cubic Li₅PO (space group F-43m, #216) / PBE+D3 / hole mass (harmonic mean over directions) 0.338 m_e
PdAs2 (space group C2/c) / optB88-vdW / energy of formation -0.2 eV per atom
cubic GeSi₇ (space group P-43m, #215), -1.2% biaxial strain in the (001) plane / DFT (PBE) / lowest optical phonon at the zone centre (negative if imaginary) 114.6 cm⁻¹
GaAl2NP2 (space group I-4m2) / HSE06 hybrid DFT / computed band gap 1.1 eV
monoclinic Sc₂GaAl₂N₅ (space group C2/m, #12) / PET-MAD-S 1.6+D3(BJ) (machine-learned potential) / volume 10 Å³ per atom
K2NiF4-type Ba₂PbO₄, at 5 GPa / HSE06@PBE / computed smallest direct gap 3.077 eV
hexagonal TaZrN₂ (space group P-6, #174) / DFT (PBEsol) / volume 12 Å³ per atom
hexagonal CdSe (space group P6₃/mmc, #194) / PET-OMat-S (machine-learned potential) / shear modulus (Hill average) 8.68 GPa / Young's modulus (Hill average) 24.86 GPa / energy relative to the zinc blende structure 178.2 meV/atom [measured: CdSe (P63mc): shear modulus 15.29 GPa (polycrystal, 295 K, from pulse-echo speeds of sound), Young's modulus 50 GPa]
tetragonal WMo₅ (space group P4/mmm, #123), -1.6% uniaxial strain along [001] / MACE-MPA-0 (machine-learned potential) / volume 16 Å³ per atom
Zn2SeTe (space group R3m), -1.2% biaxial strain in the (0001) plane / PET-MAD-S 1.6 (machine-learned potential) / energy relative to the unstrained cell 2.476 meV/atom / mean in-plane stress, positive in tension -1.344 GPa
Al8P3As5 (space group Cm), Cm order with 54% unlike pairs / HSE06@PBE / computed smallest direct gap 2.213 eV
orthorhombic Ba₂Mn₅C₄ (space group Fmm2, #42) / DFT (PBE) / largest spin moment on one atom 2.620 μB
orthorhombic Sn₃Si₃C₂Ge₄ (space group Pmm2, #25), -2% biaxial strain in the (100) plane / r2SCAN meta-GGA / lattice constant a 3.863 Å / lattice constant b 3.800 Å / lattice constant c 16.02 Å / density 5.329 g/cm³ / mean distance to the nearest neighbour 2.292 Å / shortest distance from Ge to its first shell of neighbours 2.349 Å
orthorhombic InGaAlP₃ (space group Imm2, #44) / HSE06@PBE / computed smallest direct gap 2.280 eV
orthorhombic BiSeCl (space group Pnma, #62), +2.25% shear strain between [010] and [001] / MACE-MPA-0+D3(BJ) (machine-learned potential) / energy relative to the unstrained cell 0.610 meV/atom / shear stress 0.318 GPa
rhombohedral ScInN₂ (space group R-3m, #166) / DFT (PBE) / mean electron mass 0.71 electron masses